According to r²SCAN+D3(BJ)-ATM, the neutral v_Sc defect (site 2 of 2) in Sc₂TiVO₆ in R3, no. 146 (40-atom cell) (remark: not the ground state) has a calculated widest gap near the Fermi level of 0.343 eV and a calculated gap between filled and empty levels of 0.000 eV. At the hybrid DFT (HSE06) level, the neutral V_Ga defect (site 4 of 4) in In₃Ga₄PAs₆ in P1, no. 1 (28-atom cell) (remark: doubtful) shows a calculated widest gap near the Fermi level of 0.564 eV, a net spin moment of the cell of 0.250 μB and a largest spin moment on one atom of 0.088 μB. At the RS-DDH level, C substituting for N in Ca3GeN3 in R-3 (1 in 12) (remark: doubtful: the run may have ended in a false, metastable or unconverged electronic or spin state) shows a calculated widest gap near the Fermi level of 0.815 eV, a calculated gap between filled and empty levels of 0.000 eV, a net spin moment of the cell of 0.250 μB and a largest spin moment on one atom of 0.064 μB. At the revTPSS level, the neutral V_N defect (next to 2 Al and 3 Mg) in Mg₃InAlN₄ in Cc, no. 9 (36-atom cell) shows a calculated widest gap near the Fermi level of 1.357 eV and a calculated gap between filled and empty levels of 0.000 eV. According to WC, the Sr_Ba defect in Ba₂H₃I in P3̄m1, no. 164 (5.56% Sr) has a calculated widest gap near the Fermi level of 2.100 eV and a calculated gap between filled and empty levels of 2.100 eV. At the r²SCAN+rVV10 level, the neutral V_Bi defect (6-fold site) in Ba₃Sc₂Bi₄ in C2/m, no. 12 (27-atom cell) shows a calculated widest gap near the Fermi level of 0.290 eV and a calculated gap between filled and empty levels of 0.290 eV. According to mTASK, a neutral Sr vacancy in SrBeSbH in P3m1 (72-atom cell) has a calculated widest gap near the Fermi level of 2.412 eV and a calculated gap between filled and empty levels of 0.000 eV. At the HSE12s level, the In_Ge defect in post-perovskite magnesium metagermanate in Cmcm, no. 63 (8.33% In) shows a calculated widest gap near the Fermi level of 4.577 eV, a calculated gap between filled and empty levels of 0.218 eV, a net spin moment of the cell of 1 μB and a largest spin moment on one atom of 0.192 μB. Experiment gives undoped MgGeO3 (Pbca) an optical gap of 5.68 eV (polycrystal, 295 K, diffuse reflectance).